[PBEsol+D3(BJ)] zinc-blende silicon carbide, under 6 GPa pressure: mean electronic dielectric constant ε_∞ = 6.937, direction-averaged n(0) = 2.634, birefringence Δn (n_e − n_o) = 0.000; vs lab value: SiC (3C, F-43m) at ambient pressure: electronic permittivity 6.52 (index squared extrapolated to zero photon energy, refractive index extrapolation); SiC (cubic, F-43m) at ambient pressure: refractive index 2.65 (at 589 nm); SiC (phase not stated) at ambient pressure: size of the birefringence 0.043 (single crystal, at 589 nm)
[HSE06] NaLaHfTiO6 (space group #216): calculated band-gap energy = 3.90 eV
[HSE06] Cs2CdPbBr6 (space group #225), biaxially strained by -2% in the (001) plane: calculated band-gap energy = 2.53 eV
[rSCAN] B2 NiMn (space group Pm-3m), at 15 GPa: magnetization M = 2.28 μB per atom
[vdW-DF-C09] AsSbSeTe2 (space group #160) (remark: doubtful: the gap is so narrow that the bands may be inverted): average electron effective mass = 0.10 m_e
[GGA-PBE] EuNi2Ge2 (space group #139): a = 4.135 angstrom, lattice parameter c = 10.06 angstrom, crystallographic density D_x = 8.008 g/cm^3, average nearest-neighbor distance = 2.545 angstrom, minimum distance from Eu to its nearest neighbors = 3.217 angstrom, maximum first-shell bond length around europium = 3.255 angstrom; vs lab value: a = 4.133, c = 10.126 Å (CeAl2Ga2 type)
[GGA-PBEsol] NaMnAs (space group #129), biaxially strained by -2.4% in the (110) plane: cell volume per atom = 18.3 A^3/atom; vs lab value: unstrained NaMnAs (P4/nmm): volume 20.87 Å³/atom (diffraction)
[PET-OMAD-S (machine-learned potential)] Pb2Si4C3Ge3 (space group #156) (remark: without LO-TO splitting): highest optical phonon frequency at Γ = 737 cm⁻¹
[PET-MAD-S 1.6 (machine-learned potential)] Ruddlesden-Popper Ba2ZrO4 (space group #139): elastic constant C44 = 50.04 GPa
[optB88-vdW] PtS2 (space group P-3m1) (remark: doubtful: it relaxed to a cell whose proportions differ from the given one's by over 8%): formation energy from the elements = -0.58 eV/atom; vs lab value: formation enthalpy -108.8 kJ/mol
[GGA-PBEsol] AuSbTeSe (space group #160): formation energy from the elements = -0.07 eV/atom
[LDA] MgZn2S3 (space group P3m1): cell volume per atom = 20.1 A^3/atom
[LDA+SOC] AgCrS2 (space group R3m), spins ferromagnetic: magnetization M = 0.75 μB per atom
[LDA] InGaS2 (space group #156): orientationally averaged effective hole mass (harmonic average) = 0.253 m_e
[PBE+D3(BJ)] W3MoSe4Te3S (space group Pm): orientationally averaged effective hole mass (harmonic average) = 1.112 m_e
[r²SCAN+rVV10] BAs (boron arsenide) (space group #194), biaxially strained by +1% in the (0001) plane (remark: without LO-TO splitting): highest optical phonon frequency at Γ = 806 cm⁻¹; vs lab value: unstrained BAs (zinc blende, F-43m): highest zone-centre phonon 698 cm⁻¹ (single crystal, 294 K, Raman spectroscopy)
[GGA-PBEsol] fluorite MgF2 (space group Fm-3m): orientationally averaged effective hole mass (harmonic average) = 1.956 m_e
[r²SCAN] B2 TiCo (space group Pm-3m): elastic constant C12 = 104.5 GPa, elastic constant C44 = 89.78 GPa, largest on-site spin moment = 1.364 μ_B, VRH Poisson's ratio = 0.269, longitudinal acoustic velocity (polycrystalline average) = 6.457 km/s, polycrystalline transverse sound velocity = 3.627 km/s; vs lab value: C12 129 GPa (rectangular parallelepiped resonance), C44 68 GPa (rectangular parallelepiped resonance)
[PET-OMAD-S (machine-learned potential)] GeSc2Se2Te2 (space group #119), +2.25% uniaxial deformation along [100], cell otherwise fixed: energy relative to the unstrained structure = 5.143 meV per atom, tension-positive uniaxial stress = 2.720 GPa
[GGA-PBE] BaCu (space group #194), biaxially strained by +1.2% in the (11-20) plane: a = 4.529 angstrom, lattice parameter c = 16.85 angstrom, crystallographic density D_x = 4.499 g/cm^3, average nearest-neighbor distance = 2.964 angstrom, minimum distance from Ba to its nearest neighbors = 3.334 angstrom, maximum first-shell bond length around barium = 3.365 angstrom; vs lab value: unstrained BaCu (P63/mmc): a = 4.499, c = 16.25 Å
[MACE-MPA-0 (machine-learned potential)] Sc2O2Se (space group I4/mmm) (remark: without LO-TO splitting): highest optical phonon frequency at Γ = 533 cm⁻¹
[PBE0] wurtzite HgS (space group P63mc): calculated band-gap energy = 1.08 eV; vs lab value: HgS (α (cinnabar, hexagonal), P3121): band gap 2.0 eV
[GGA-PBE] SnSiGe2 (space group #160): cell volume per atom = 26.3 A^3/atom
[LDA] KGaF4 (space group I-4m2): crystallographic density D_x = 3.571 g/cm^3, average nearest-neighbor distance = 1.919 angstrom, a = 7.195 angstrom, lattice parameter c = 3.321 angstrom, mean K-site bond distance (CN = 8) = 2.635 angstrom